Calculated properties

Task: estimate the HSE12s result for a sheet of AgPbI3 (space group Cmc21) (2 layers).
Answer: calculated band gap 3.17 eV

Q: What does MACE-MPA-0 (machine-learned potential) give for the (100) surface of TaNb2CrN2 (space group P4/nmm) (4.6 Å film)?
A: The surface energy is 2.37 J/m².

Task: estimate the r²SCAN+D3(BJ) result for trigonal Sn2GeS3Se3 (space group P3m1).
Answer: lattice constant a 3.665 Å and lattice constant c 18.26 Å

Q: What does HSE give for a neutral Zn monovacancy (V_Zn) (site 2 of 2) in rhombohedral MgHgZn2Te4 (space group R3m) (periodic cell with 32 atoms) (remark: doubtful: the moment doesn't fit the electron count, so bands are partly filled on this k-mesh)?
A: The calculated widest gap near the Fermi level is 1.282 eV, the calculated gap between filled and empty levels is 0.000 eV, the net spin moment of the cell is 1 μB and the largest spin moment on one atom is 0.195 μB.

Task: estimate the r²SCAN+D3(BJ)-ATM result for a tetragonal SrRhAuGa2(110) slab (space group P4/nmm) (6.5 Å thick layer).
Answer: density of states within about 0.2 eV of the Fermi level 0.479 states/eV per atom

Q: What does r²SCAN give for Sr3CaAg8 (space group C2)?
A: The formation energy is -0.29 eV per atom.

Task: estimate the HSE result for N substituting for O (site 2 of 4) in IrBi3O7 (space group Cmcm) (1 in 28).
Answer: substitution energy 1.63 eV

Task: estimate the PET-OMAD-S (machine-learned potential) result for a rhombohedral Zr2B(11-20) slab (space group R3m) (4.8 Å thick layer) (remark: doubtful: the cells may differ in a second way, such as a distortion that only some of them made, so their differences needn't come from the stated change).
Answer: surface energy 2.01 J/m²

Q: What does HSE give for an ultrathin sheet of NbAsSe5?
A: The density of states within about 0.4 eV of the Fermi level is 0.289 states/eV per atom.

Task: estimate the r²SCAN+rVV10 result for BaCaCuBiO5 (space group P4mm) (remark: doubtful).
Answer: density of states within about 0.4 eV of the Fermi level 0.197 states/eV per atom

Task: estimate the PET-OMat-S (machine-learned potential) result for a triclinic InGa3PAs3(010) slab (space group P1) (4.0 Å thick layer).
Answer: surface energy 0.42 J/m²

Q: What does N12-SX give for a (110)-oriented film of K2Li2SnTe4 (thickness ≈ 9 Å, indices referred to the ordered cell, Se substituted for the outermost Te)?
A: The calculated band gap is 2.31 eV.

Q: What does r²SCAN give for tetragonal ScSbSe (space group P4/nmm)?
A: The volume is 23.1 Å³ per atom.

Task: estimate the HSE result for a (010)-oriented film of lithium metaplumbate (t ≈ 14 Å, outermost Pb atoms replaced with Cr).
Answer: calculated band gap 2.31 eV

Experiment gives undoped BaNb2O6 (C2221) a band gap of 3.84 eV (powder, diffuse reflectance).
Q: What does HSE give for Re substituting for Nb in BaNb2O6 (space group Pbam) (1 in 8)?
A: The calculated widest gap near the Fermi level is 1.678 eV, the calculated gap between filled and empty levels is 1.526 eV and the net spin moment of the cell is 2 μB.

Q: What does PBEsol+D3(BJ) give for neutral antisite Si on the Ge sublattice (Si_Ge) in monoclinic GeSiO4 (space group Pc) (24-atom supercell, elemental reference states) (remark: doubtful: it includes the strain energy of another functional's geometry)?
A: The formation energy is -3.52 eV.

Task: estimate the r²SCAN result for substitutional vanadium on the Ta site in trirutile-type nickel tantalate (1/8 substitution).
Answer: lattice constant a 4.714 Å, lattice constant c 9.021 Å, mean distance from the doped site to its 6 nearest neighbours 1.915 Å and change in volume per atom -1.259 %

Task: estimate the r²SCAN result for monoclinic V8CdIr7 (space group C2/m) (far configuration).
Answer: shortest distance between the two Cd atoms 4.596 Å

Task: estimate the BEEF-vdW result for neutral interstitial Te (Te_i) in orthorhombic La5Ge2Te (space group Fmmm) (periodic cell with 32 atoms).
Answer: density of states within about 0.4 eV of the Fermi level 0.957 states/eV per atom

Task: estimate the r²SCAN result for a neutral Co vacancy in BaCoO2 (space group P3121) (36-atom cell).
Answer: net spin moment of the cell 26 μB and largest spin moment on one atom 2.572 μB

Q: What does HSE give for Si substituting for O in 2H-ScCuO2 (space group P63/mmc) (25% Si)?
A: The calculated gap between filled and empty levels is 0.000 eV.

Q: What does r²SCAN give for In substituting for Zn in Zn2MnPN4 (space group Fmm2) (1 in 8)?
A: The lattice constant a is 6.390 Å, the lattice constant b is 6.391 Å, the lattice constant c is 8.596 Å, the mean distance from the doped site to its 4 nearest neighbours is 2.112 Å and the change in volume per atom is 2.756 %.

Task: estimate the r²SCAN result for orthorhombic BaLaVO4 (space group Cmcm).
Answer: density of states within about 0.4 eV of the Fermi level 0.245 states/eV per atom, spin polarisation near the Fermi level 98.80 % and largest spin moment on one atom 1.551 μB

Q: What does r²SCAN+D3(BJ)-ATM give for SrRuZnP (space group P4/nmm)?
A: The density of states within about 0.2 eV of the Fermi level is 0.409 states/eV per atom.